Computed values

## Hf₂SiN₄ (P3̄m1)
SevenNet-0 (machine-learned potential) results
formation energy: -1.05 eV/atom

## TiCu₃LiTe₄ (P4̄3m), +4.5% biaxial strain parallel to (111)
HSEsol+SOC results
theoretical band gap: 1.66 eV
lab value: unstrained TiCu3LiTe4 (P-43m): band gap 1.34 eV (powder, diffuse reflectance)

## CoRuSc₂ (Fm3̄m)
vdW-DF3-opt1 results
volume: 15.3 Å³/atom

## AlZnCa (C2/m)
N12 results
formation energy: -0.26 eV/atom

## TiHf₃CN₃ (Pm3̄m), lattice parameters set to Hf₃ZrCN₃ values
HSE06 results
density of states within about 0.2 eV of the Fermi level: 0.280 states/eV per atom

## CuIr₄ (I4/m)
PET-OMat-S (machine-learned potential) results
elastic constant C44: 161.6 GPa
Poisson's ratio (Hill average): 0.293
longitudinal speed of sound in a polycrystal: 4.865 km/s
transverse speed of sound in a polycrystal: 2.634 km/s
elastic Debye temperature: 362.6 K

## RuMo₂V₃ (P4/mmm)
r2SCAN results
formation energy: -0.24 eV/atom

## CuAgCoTi (F4̄3m)
EAM (force field) results
elastic constant C11: 104.1 GPa
elastic constant C12: 126.6 GPa
elastic constant C44: 53.94 GPa

## LaRu2Zn3 (P6/mmm)
PBEsol results
volume: 16.7 Å³/atom

## VSi (P2₁3)
vdW-DF3-opt2 results
density of states within about 0.2 eV of the Fermi level: 0.503 states/eV per atom

## ScSb3Se6 (R3m)
r²SCAN+D3(BJ) results
lowest optical phonon at the zone centre (negative if imaginary): 18.23 cm⁻¹

## Pt₈Re (I4/mmm)
r2SCAN results
remark: without LO-TO splitting
highest zone-center phonon: 174 cm-1

## FeCrV₄ (P4/mmm), +2% biaxial strain parallel to (001)
HSE06 results
remark: without LO-TO splitting
highest zone-center phonon: 366 cm-1

## sodium aluminum hydride (Cmcm)
r²SCAN+D3(BJ) results
theoretical smallest direct gap: 5.475 eV

## Bi₃AsS₃Te₃ (Pm), lattice parameters set to Bi₃SbS₃Te₃ values
rVV10 results
remark: without LO-TO splitting
highest zone-center phonon: 210 cm-1

## CN (Pnnm), uniaxial ε_[010] = +1%, ε_⊥ = 0
r2SCAN results
energy relative to the unstrained cell: 1.034 meV/atom
uniaxial stress, positive in tension: 5.324 GPa

## YZrPt (P4/nmm)
PBEsol results
volume: 23.6 Å³/atom

## Zn₅S₄Te (I4̄m2)
Stillinger-Weber (force field) results
lowest optical phonon at the zone centre (negative if imaginary): 52.08 cm⁻¹

## cesium nitrite (Imm2)
PBEsol results
remark: without LO-TO splitting
highest zone-center phonon: 1321 cm-1

## SnNi₃CoY (P2/m)
HSE06 results
remark: doubtful: a missing or small moment may come from starting with too little spin, or none
density of states within about 0.4 eV of the Fermi level: 0.466 states/eV per atom
highest zone-centre vibration of the computed cell: 320.5 cm⁻¹
energy of mixing from YNi4Sn and YCo4Sn in the Cmmm structure: 185.2 meV/atom

## Al₂ZnSc₃ (P4/mmm), +1.5% biaxial strain parallel to (110)
HSEsol results
remark: without LO-TO splitting
highest zone-center phonon: 284 cm-1

## BeS (P4/nmm)
DD-r²SCANH results
theoretical band gap: 5.29 eV
lab value: BeS (F-43m): band gap 5.5 eV

## InSrP (P3m1), lattice parameters set to SrInAs values
PBEsol results
remark: without LO-TO splitting
highest zone-center phonon: 218 cm-1

## MgTaIr2 (I4/mmm)
HSE06 results
theoretical band gap: 0.00 eV

## Zn₄PtAu₂ (R3̄m)
r2SCAN results
density: 12.45 g/cm³
mean distance to the nearest neighbour: 2.590 Å
lattice constant a: 4.318 Å
lattice constant c: 21.08 Å
mean distance from the Pt site to its 14 nearest neighbours: 2.838 Å

## cerium oxyselenide (P3̄m1), lattice parameters set to Ce₂O₂S values
PBEsol+SOC results
density of states within about 0.2 eV of the Fermi level: 2.091 states/eV per atom
largest spin moment on one atom: 0.758 μB
largest orbital moment on one atom, in size: 0.584 μB

## In₄ZnN₄S (R3m)
PET-OMAD-S (machine-learned potential) results
remark: without LO-TO splitting
highest zone-center phonon: 582 cm-1

## GaAl₂CuLa (I4mm), +3% biaxial strain parallel to (001)
MACE-MPA-0 (machine-learned potential) results
volume: 20.2 Å³/atom

## yttrium indium oxide (Pna2₁)
AM05 results
electron effective mass: 0.38 m_e

## MnTiBa₂O₆ (Fm3̄m)
HISS results
remark: not the ground state; without LO-TO splitting
highest zone-center phonon: 760 cm-1

## Mg2CdAu3Zn2 (Immm)
r2SCAN results
remark: without LO-TO splitting
highest zone-center phonon: 238 cm-1

## AgV (P4/nmm), lattice parameters set to TiAg values
revTPSS results
remark: doubtful
mean Fermi velocity: 2.996 10⁵ m/s